Computed values

According to LDA (VWN), the (110) facet of Ti3Ge in #63 (d_slab = 10.0 Å) (remark: doubtful: it includes the strain energy of another functional's geometry) has a γ_surf of 2.31 J m⁻².

At the PBEsol level, Hg3Th in #194 shows a DOS near E_F (about ±0.4 eV) of 0.601 states/eV per atom.

According to r2SCAN, the (110) surface of NiAlP in F-43m (3.8 Å film) has a computed band gap of 0.00 eV.

At the HISS level, the (11-20) facet of TiLu2MgO6 in #148 (d_slab = 10.9 Å) shows a computed minimum direct band gap of 5.800 eV.

According to MS-PBEl, AlAuHf in #157 has a DOS near E_F (about ±0.4 eV) of 0.465 states/eV per atom.

At the PBEsol level, S substituting for Se in ZrAg3KSe4 in #215 (1 out of 16) shows a substitution energy of -0.26 eV.

According to EV93, the (101) facet of yttrium selenide fluoride (YSeF) in #129 (d_slab = 10.1 Å) has an ionisation energy of 4.12 eV.

Experimentally, Ga0.25Al0.75N (alloy, P63mc) has a band gap of 5.2 eV (film, doped, 295 K, photoluminescence). At the r²SCAN+D3(BJ) level, Hg substituting for Al (site 2 of 2) in ordered Ga0.25Al0.75N in #115 (1 out of 24) shows a computed largest energy gap near the Fermi level of 2.983 eV and a computed E_LUMO − E_HOMO of 0.063 eV.

At the r2SCAN level, Sc substituting for Y (next to 6 Te) in PtY5Te4 in #69 (1 out of 15) shows a substitution energy of 0.60 eV.

According to HSE06, the (101) facet of Zn4Cu5Ag in #123 (d_slab = 8.6 Å) (remark: doubtful: the k-mesh, or the interpolation on it, may be too coarse) has a DOS near E_F (about ±0.2 eV) of 0.219 states/eV per atom.

At the PBEsol level, the (110) surface of TiNb in P4/nmm (6.9 Å film) shows a γ_surf of 2.10 J m⁻².

According to r2SCAN, a neutral As vacancy (site 1 of 2) in In3N2As in Cm (36-atom cell, from the pure elements) has an E_form of 1.35 eV.